{"compound": "TiO2-II", "space_group": "Pbcn", "system": "(100) surface, 9.1 Å film", "method": "LDA", "CBM depth below vacuum [eV]": 5.65, "experiment": "TiO2 (phase not stated): electron affinity = 4.2 eV (approximate, solar cell photoanode)"}
{"compound": "alpha-quartz SiO2", "method": "BKS (force field)", "cell volume per atom [A^3/atom]": 12.7, "experiment": "volume = 12.58 Å³/atom (diffraction)"}
{"compound": "FeSi-type PtGa", "method": "PBE", "heat of formation [eV atom⁻¹]": -0.63, "experiment": "formation enthalpy = -114.6 kJ/mol (298 K, direct synthesis calorimetry)"}
{"compound": "ordered In0.5Ga0.5P", "space_group": "No. 31", "method": "MACE-MPA-0+D3(BJ) (machine-learned potential)", "heat of formation [eV atom⁻¹]": -0.27}
{"compound": "NbW2MoSe8", "space_group": "No. 156", "system": "P_Se (site 4 of 8), sublattice concentration 1/24", "method": "PBE+D3(BJ)", "unit-cell parameter a [Å]": 3.316, "lattice constant c [Å]": 25.20, "average distance from the dopant site to its 3 nearest neighbors [Å]": 2.420, "volume change per atom [%]": -0.751}
{"compound": "CrTaO4", "space_group": "No. 119", "method": "MACE-MPA-0 (machine-learned potential)", "cell volume per atom [A^3/atom]": 12.5}
{"compound": "MgCoO2", "space_group": "No. 31", "system": "(100) slab, 4.9 Å slab", "method": "PBE+U", "remark": "not the ground state; doubtful: it includes the strain energy of another functional's geometry", "surface energy σ [J/m²]": 1.37}
{"compound": "MgZnSiO4", "space_group": "No. 74", "system": "In_Si, sublattice concentration 1/8", "method": "HSE06+D3(BJ)", "calculated largest energy gap near the Fermi level [eV]": 4.173, "calculated HOMO-LUMO gap [eV]": 0.000, "net μ_spin per cell [μ_B]": 0.987, "largest local magnetic moment (spin contribution) [μ_B]": 0.068}
{"compound": "PbSb2O6", "space_group": "No. 162", "system": "Sn_Sb, sublattice concentration 1/12", "method": "r²SCAN", "remark": "doubtful", "substitutional energy [eV]": 0.94}
{"compound": "AlGaIn2O6", "space_group": "R3", "method": "PBEsol", "cell volume per atom [A^3/atom]": 10.6}
{"compound": "Ni4AuCuSn2", "space_group": "R-3m", "system": "Fe substituting for Ni (next to 3 Au, 1 Cu, 6 Ni and 4 Sn), 1 in 16", "method": "PBEsol", "near-Fermi-level density of states (DOS, window half-width ≈ 0.4 eV) [states/eV per atom]": 0.575, "spin polarization near EF [%]": -9.40, "net μ_spin per cell [μ_B]": 2.513, "largest local magnetic moment (spin contribution) [μ_B]": 2.157}
{"compound": "Pt", "method": "WC", "near-Fermi-level density of states (DOS, window half-width ≈ 0.4 eV) [states/eV per atom]": 1.557}
{"compound": "t-HfO2", "system": "V_Hf (q = 0), supercell of 24 atoms", "method": "LDA", "net μ_spin per cell [μ_B]": 4, "largest local magnetic moment (spin contribution) [μ_B]": 0.383}
{"compound": "ordered In0.5Al0.5P0.25As0.75", "space_group": "No. 160", "system": "V_As (q = 0) (next to 4 In), 32-site supercell, all Δμ = 0 relative to the elemental phases", "method": "PBE", "remark": "doubtful: it includes the strain energy of another functional's geometry", "E_f [eV]": 1.79}
{"compound": "Sc2AlN3", "space_group": "P-3m1", "system": "(10-10) surface, 5.4 Å film", "method": "PBE", "surface energy σ [J/m²]": 2.37}
{"compound": "diamond cubic Si", "space_group": "Fd-3m", "method": "r²SCAN", "longitudinal acoustic velocity (polycrystalline average) [km s⁻¹]": 9.015, "shear sound speed (polycrystalline) [km s⁻¹]": 5.439, "θD from elastic constants [K]": 657.1, "experiment": "longitudinal speed of sound = 8.43 km/s (approximate, anisotropic), transverse speed of sound = 5.34 km/s, Debye temperature = 645 K (cubic, single crystal)"}